First-principles data

Cs$_3$MnO$_3$ in #1, point defect Ba$_{Cs}$ (5-fold site), 1/12 substitution by optPBE-vdW => net spin magnetization integrated over the cell 1 μB, largest local spin magnetic moment μ$_{spin}$ 3.308 μB
cadmium diarsenide(001) in #14, 12.3 Å slab by HSE06 => calculated E$_{gap}$ 0.6 eV [measured: bulk CdAs2 (I4122): band gap 1.0 eV (approximate value, crystalline)]
Mn$_5$ZnGa$_4$ in #123 by PBEsol => bulk modulus 145 GPa
LaCoC in #131, neutral point defect V$_{C}$, 24 atoms/cell by r²SCAN => spin polarization P close to the Fermi level -32.44 %, net spin magnetization integrated over the cell 7.713 μB, largest local spin magnetic moment μ$_{spin}$ 1.590 μB
SrPb$_3$Ba$_2$B$_2$N$_6$ in #107 by PET-MAD-S 1.6 (machine-learned potential) (remark: doubtful: the cell and its end members may not have kept one structure) => ΔH$_{mix}$ relative to Sr$_2$BaBN$_3$ (P4/mmm) and Pb$_2$BaBN$_3$ (P4/mmm) -28.84 meV/atom
Sc$_4$Rh$_8$Zn$_2$InGe in #12 by HISS (remark: doubtful: it includes the strain energy of another functional's geometry) => ΔH$_{mix}$ relative to Sc$_2$Rh$_4$ZnIn (R-3m) and Sc$_2$Rh$_4$ZnGe (R-3m) -5.125 meV/atom
GaGe$_2$Bi(110) in #122, 8.5 Å slab by HSE06 (remark: doubtful: it includes the strain energy of another functional's geometry) => surface energy γ 0.7 J/m^2
FeCo$_2$Ni$_2$ in #107 by PBEsol => C$_{13}$ 180.5 GPa, C$_{33}$ 321.6 GPa, C$_{44}$ 147.5 GPa, largest local spin magnetic moment μ$_{spin}$ 2.514 μB, VRH Poisson's ratio 0.295, longitudinal wave velocity of the polycrystalline aggregate 6.284 km/s
TaAuAl(001) in #129, 8.7 Å slab by PBEsol (remark: doubtful) => work function φ 4.6 eV
PdO$_2$F$_2$ in #2, neutral point defect V$_{O}$ (site 1 of 2), vs. pure elements, 30 atoms/cell by rVV10 => energy of formation 1.1 eV
Sc$_2$HfIn$_3$(110) in #123, 8.9 Å slab by r²SCAN => mean nearest-neighbour (NN) spacing 3.079 angstrom, distance between the top and bottom atomic planes of the slab 6.927 angstrom, shortest nearest-neighbor distance 3.003 angstrom
pyrite-type palladium pernitride, point defect Y$_{Pd}$, 1/8 substitution by SCAN (remark: doubtful: it includes the strain energy of another functional's geometry) => substitution energy E$_{sub}$ -3.6 eV
cubic double perovskite Ba$_2$ZnReO$_6$, neutral point defect V$_{Ba}$, 40 atoms/cell by PBEsol (remark: doubtful: the moment doesn't fit the electron count, so bands are partly filled on this k-mesh) => net spin magnetization integrated over the cell 1.333 μB, largest local spin magnetic moment μ$_{spin}$ 0.162 μB
full-Heusler ZrNi$_2$Sn(110), 11.0 Å slab by r²SCAN => mean nearest-neighbour (NN) spacing 2.638 angstrom, distance between the top and bottom atomic planes of the slab 9.090 angstrom, shortest nearest-neighbor distance 2.583 angstrom
chalcopyrite copper aluminum diselenide in #122, point defect Te$_{Cu}$, 1/8 substitution by HSE06 (remark: doubtful: a hybrid seldom loses a moment, so this one has probably kept a false state from its start) => calculated maximum bandgap in the neighbourhood of the Fermi energy 1.014 eV, calculated E$_{LUMO}$ − E$_{HOMO}$ 0.000 eV, net spin magnetization integrated over the cell 0.000 μB, largest local spin magnetic moment μ$_{spin}$ 0.000 μB [measured: undoped CuAlSe2 (chalcopyrite, I-42d): band gap 2.67 eV (298 K)]
YFe$_6$Ga$_6$ in #71 by r²SCAN => DOS near E$_F$ (about ±0.4 eV) 0.490 states/eV per atom, spin polarization P close to the Fermi level -4.02 %, largest local spin magnetic moment μ$_{spin}$ 2.481 μB [measured: YFe6Ga6 (alloy, I4/mmm): ordered moment 1.68 μB (for Fe, 15 K, neutron powder diffraction)]
YPd9In2 in P4/mmm, neutral Pd-on-In antisite, 24-atom cell by AM05 => DOS near E$_F$ (about ±0.4 eV) 0.883 states/eV per atom
Co$_4$Pt$_3$ in #139 by r²SCAN => formation energy -0.1 eV atom⁻¹
Ta$_3$Mo, (001) surface slab, thickness ≈ 11 Å, indexed as {332} in the underlying cubic cell, Nb substituted for the outermost Ta by HISS => DOS near E$_F$ (about ±0.2 eV) 0.675 states/eV per atom
ordered W$_{0.25}$Mo$_{0.75}$S$_{1.5}$Te$_{0.5}$ in #6, neutral point defect Te$_{i}$, vs. pure elements, 24 atoms/cell by LDA (remark: doubtful: it includes the strain energy of another functional's geometry) => energy of formation 2.3 eV
Cd4HgS4Se in Cm, (010) surface, 4.2 Å film by PET-MAD-S 1.6+D3(BJ) (machine-learned potential) => surface energy γ 0.4 J/m^2
Ba$_2$CuP$_2$O$_8$(001) in #12, 13.2 Å slab by PBEsol (remark: not the ground state) => magnetic moment per atom 0.1 μ_B/atom
RuRh5Al6 in Immm, Sn substituting for Al (next to 6 Rh and 2 Ru), 1 in 12 by rev-vdW-DF2 (remark: doubtful) => DOS near E$_F$ (about ±0.4 eV) 0.276 states/eV per atom
1T-palladium diselenide by r2SCAN+rVV10 => DOS near E$_F$ (about ±0.4 eV) 0.373 states/eV per atom